crystal, symmetry, experiment, method, result
BaCaSi, Pnma, -, HSE06, theoretical least direct gap 0.66 eV
Cs₂HgTe, No. 225, -, HSE06, theoretical least direct gap 2.69 eV
iron sesquioxide, No. 36, "Fe2O3 (corundum, R-3c): smallest direct gap 2.58 eV (photoelectrochemical spectral response)", r2SCAN+U, theoretical least direct gap 3.19 eV
nickel(II) chromite, No. 74, "NiCr2O4 (spinel, Fd-3m): optical gap 1.8 eV (ceramic, 298 K, UV-Vis absorption)", r2SCAN+U, theoretical least direct gap 2.35 eV
lithium metaborate, No. 33, LiBO2 (P21/c): optical gap 7.56 eV (vacuum-UV transmission cutoff), HSE06, theoretical least direct gap 10.40 eV
KAs3O4Cl2, P1, -, r2SCANh, theoretical least direct gap 4.74 eV; density 3.08 g/cm³
KTh₂SbSe₃, No. 9, -, HSE06, theoretical least direct gap 1.22 eV
K2NaLiO2, Ibam, -, HSE06, theoretical least direct gap 4.35 eV